Calculated properties

Q: What does BLYP give for NbS2Cl2 in C2/m (remark: it relaxed far from the starting structure)?
A: The cell parameter a is 6.510 Å, the lattice parameter b is 11.433 Å, the unit-cell parameter c is 12.095 Å and the ∠(a, c) is 103.98 deg.
Measurements on it find a = 6.278, b = 11.091, c = 6.693 Å (crystal structure determination, on the paper's own axes).

Task: estimate the r²SCAN result for pyrochlore AgSbO<sub>3</sub>.
Answer: cell parameter a 10.296 Å
Experiment gives it a = 10.27 Å (powder X-ray diffraction).

Task: estimate the r2SCAN+D3 result for RuB2-type OsB<sub>2</sub>.
Answer: cell parameter a 2.865 Å, lattice parameter b 4.668 Å and unit-cell parameter c 4.065 Å
In the lab, it shows a = 4.684, b = 2.871, c = 4.075 Å (on the paper's own axes).

Q: What does LDA give for awaruite (FeNi<sub>3</sub>)?
A: The cell parameter a is 3.447 Å.
As measured, FeNi3 (Pm-3m) has a = 3.555 Å (L1_2).

Q: What does OFR2 give for θ-CuAl<sub>2</sub>?
A: The cell parameter a is 6.014 Å and the unit-cell parameter c is 4.759 Å.
When it is measured, a = 6.066, c = 4.874 Å (θ (tetragonal)).

Q: What does B3LYP give for BiMg2VO6 in Pnma?
A: The cell parameter a is 12.498 Å, the lattice parameter b is 5.485 Å and the unit-cell parameter c is 7.951 Å.

Q: What does r²SCAN give for BiCdO<sub>2</sub>Cl in P2<sub>1</sub>/m, monoclinic?
A: The cell parameter a is 6.119 Å, the lattice parameter b is 4.158 Å, the unit-cell parameter c is 7.608 Å and the ∠(a, c) is 100.80 deg.
As measured, it has a = 7.588, b = 4.14, c = 6.059 Å (293 K, powder X-ray diffraction, on the paper's own axes).

Q: What does revTPSS give for Cs<sub>3</sub>As in P6<sub>3</sub>cm, hexagonal?
A: The cell parameter a is 10.878 Å and the unit-cell parameter c is 11.266 Å.
As measured, Cs3As (P63cm) has a = 10.783, c = 11.147 Å (single crystal, 293 K, single-crystal X-ray diffraction).

Q: What does revPBE+D3 give for hexagonal LiIO<sub>3</sub>?
A: The cell parameter a is 5.443 Å and the unit-cell parameter c is 5.082 Å.
Experimentally, it has a = 5.481 Å.

Q: What does BLYP give for KOs<sub>2</sub>O<sub>6</sub> in Fd-3m, cubic?
A: The cell parameter a is 10.284 Å.
Measurements on it find a = 10.099 Å (β-pyrochlore).

Q: What does revPBE give for Ca<sub>2</sub>N in R-3m, rhombohedral?
A: The cell parameter a is 3.638 Å and the unit-cell parameter c is 19.470 Å.
Measurements on it find a = 3.624, c = 19.1 Å (powder diffraction).

Task: estimate the vdW-DF-cx result for spinel ZnCr2S4 in Fd-3m.
Answer: cell parameter a 9.899 Å
As measured, it has a = 9.988 Å (spinel).

Q: What does PBE+D3 give for rock-salt HfN?
A: The cell parameter a is 4.517 Å.
In the lab, HfN (Fm-3m) shows a = 4.52 Å (fcc).

Q: What does r2SCAN+D3 give for BaCoF<sub>4</sub> in Cmc2<sub>1</sub>, orthorhombic?
A: The cell parameter a is 4.198 Å, the lattice parameter b is 14.399 Å and the unit-cell parameter c is 5.817 Å.
Experiment gives it a = 4.217, b = 14.657, c = 5.866 Å (296 K, diffraction, on the paper's own axes).

Q: What does HSE06 give for KLuW2O8 in C2/c?
A: The cell parameter a is 10.715 Å, the lattice parameter b is 10.288 Å, the unit-cell parameter c is 7.499 Å and the ∠(a, c) is 131.08 deg.
When it is measured, a = 10.576, b = 10.214, c = 7.487 Å (single crystal, single-crystal X-ray diffraction, on the paper's own axes).

Q: What does HSE06 give for NaCrSi2O6 in C2/c?
A: The cell parameter a is 9.604 Å, the lattice parameter b is 8.720 Å, the unit-cell parameter c is 5.288 Å and the ∠(a, c) is 107.86 deg.
Experiment gives it a = 9.572, b = 8.709, c = 5.268 Å (single crystal, single-crystal X-ray diffraction, on the paper's own axes).

Q: What does r2SCANh give for Ba8Sn4S15 in Pca21?
A: The cell parameter a is 28.895 Å, the lattice parameter b is 8.606 Å and the unit-cell parameter c is 25.549 Å.

Task: estimate the rev-vdW-DF2 result for ZrSiS in P4/nmm, tetragonal.
Answer: cell parameter a 3.550 Å and unit-cell parameter c 8.073 Å
As measured, it has a = 3.55 Å (tetragonal).

Task: estimate the PBEsol result for monoclinic K3SmAs2S8 in C2/c.
Answer: cell parameter a 10.328 Å, unit-cell parameter c 8.887 Å and ∠(a, c) 117.50 deg

Task: estimate the MS2 result for Cd4P2I3 in Pbca.
Answer: cell parameter a 12.587 Å, lattice parameter b 13.053 Å and unit-cell parameter c 12.720 Å
When it is measured, a = 12.654, b = 12.89, c = 12.725 Å (diffraction, on the paper's own axes).

Task: estimate the revPBE+D3 result for Ag<sub>2</sub>Mo<sub>2</sub>O<sub>7</sub> in P-1, triclinic.
Answer: cell parameter a 6.097 Å, lattice parameter b 7.653 Å, unit-cell parameter c 7.670 Å, lattice angle α 111.45 deg, ∠(a, c) 91.78 deg and unit cell angle ∠(a, b) 113.89 deg
Experimentally, Ag2Mo2O7 (P-1) has a = 6.095, b = 7.501, c = 7.681 Å (single crystal, single-crystal XRD, on the paper's own axes).

Q: What does BEEF-vdW give for Na2Ta4O11 in R-3c?
A: The cell parameter a is 6.279 Å and the unit-cell parameter c is 36.964 Å.
In the lab, it shows a = 6.198, c = 36.56 Å (293 K, diffraction).

Q: What does r²SCAN give for B2 TiNi?
A: The cell parameter a is 2.995 Å.
Experimentally, TiNi (Pm-3m) has a = 3.013 Å (CsCl type (B2)).

Task: estimate the r2SCAN+D3 result for In(OH)3 in R-3.
Answer: cell parameter a 11.283 Å and unit-cell parameter c 6.834 Å